Computed values

According to PBE, anti-CdI2-type ditantalum carbide (+2% biaxial strain parallel to (0001)) (remark: without LO-TO splitting) has a highest-frequency Γ mode without LO–TO splitting of 618 1/cm.
At the PBE+U level, orthorhombic Sr5Ti4CrO15 (Cmmm) shows a lattice parameter a of 5.573 Å, a lattice parameter b of 27.85 Å and a unit-cell parameter c of 3.920 Å.
According to PBE, orthorhombic TaNbAsSb (Imm2) has a volumetric mass density of 10.03 g/cm³, an average distance from each atom to its closest neighbor of 2.674 Å, a lattice parameter a of 3.555 Å, a lattice parameter b of 3.625 Å, a unit-cell parameter c of 12.09 Å and an average of the 6 shortest interatomic distances from the Sb site of 2.783 Å.
At the rev-vdW-DF2 level, hexagonal B2NP (P-6m2) shows a lattice parameter a of 2.923 Å, a unit-cell parameter c of 6.675 Å, a volumetric mass density of 2.239 g/cm³ and an average distance from each atom to its closest neighbor of 1.688 Å.
According to MACE-MPA-0 (machine-learned potential), cubic YLu3Ni4Sb4 (P-43m) has a lowest ω_opt(Γ) (< 0 if imaginary) of 79.52 1/cm.
According to PBE+U, orthorhombic LiMnRhO4 (Imma) (+2% [100] uniaxial strain) has a maximum atom-resolved spin moment of 3.306 μB.
At the RPBE level, orthorhombic lithium nitridoferrate(III) (Ibam) (P = 4 GPa) (remark: doubtful) shows a V/N of 9.0 Å³ per atom.
According to PBE, orthorhombic TaVSe5 (Pmm2) has a calculated energy gap of 0.22 eV.
At the SevenNet-0 (machine-learned potential) level, MnTe (P63/mmc) (remark: doubtful: it relaxed to a cell whose proportions differ from the given one's by over 8%; without LO-TO splitting) shows a highest-frequency Γ mode without LO–TO splitting of 159 1/cm. As measured, MnTe (F-43m) has a highest zone-centre phonon of 190 cm⁻¹ (film, 17 K, Raman scattering).
At the PBEsol level, TiIrO4 (Cmmm) (-2% uniaxial strain along [001]) (remark: without LO-TO splitting) shows a highest-frequency Γ mode without LO–TO splitting of 775 1/cm.
According to LDA, SnPbSeTe (P4/mmm) (+3% uniaxial strain along [001]) has a strain energy of 10.34 meV/atom and a σ (uniaxial, tension positive) of 3.586 GPa.
At the GFN1-xTB (tight binding) level, 3C-germanium carbide (+3.6% [111] uniaxial strain) shows a calculated Eg^dir of 2.528 eV.
At the WC level, trigonal Hf2TiN3 (P-3m1) (-4.5% biaxial strain parallel to (0001)) shows a N(E) within ~0.2 eV of EF of 0.320 states/eV per atom.
According to PBE+D3(BJ), trigonal Nb2W2S7Se (P3m1) (-1.5% [1-100] uniaxial strain) has an average strain perpendicular to the loading direction of 0.297 %.
At the SevenNet-l3i5 (machine-learned potential) level, L10 iron palladium shows a lowest ω_opt(Γ) (< 0 if imaginary) of 127.9 1/cm.
According to PBEsol, rhombohedral Ga4Al3As7 (R3m) (R3m site ordering, fraction of unlike pairs = 43%) has a volumetric mass density of 4.601 g/cm³, an average distance from each atom to its closest neighbor of 2.454 Å, a lattice parameter a of 4.011 Å and a unit-cell parameter c of 68.72 Å.